First-principles data

At the r²SCAN+U level, AlU3O6(OH)6 (space group R-3) shows a V/N of 11.9 A^3/atom. At the r²SCAN+U level, Na2NiMn4Cl13 (space group P-1) shows a ΔE_f of -1.55 eV per atom. According to DFT (r2SCAN), Ba2La3As4 (space group P63/mcm) has a magnetic moment of 0.00 μB per atom. At the DFT (r2SCAN) level, KCuH4 (space group I4/mcm) shows a ρ_calc of 2.15 g/cc and an atomisation energy per atom of 2.30 eV per atom. At the the Hubbard-I limit (on PBEsol, with multiplets scaled to measurement) level, rhombohedral Laves phase Sm2Rh3Ga shows a position of the empty 4f level relative to E_F of 1.28 eV and a lanthanide valence in the Hubbard-I approximation of 3. At the HSEsol level, Rb2NaSbBr6 (space group Fm-3m) shows a theoretical direct band gap of 3.36 eV and a ρ_calc of 3.77 g/cc. At the DFT (r2SCAN) level, RbSn2Ta3O10 (space group Amm2) shows a ΔE_f of -2.54 eV per atom. At the DD-r²SCANH with spin-orbit coupling level, CsAuO2 (space group Im-3m) shows an E_g^dir − E_g (DD-r2SCANH) of 0.00 eV.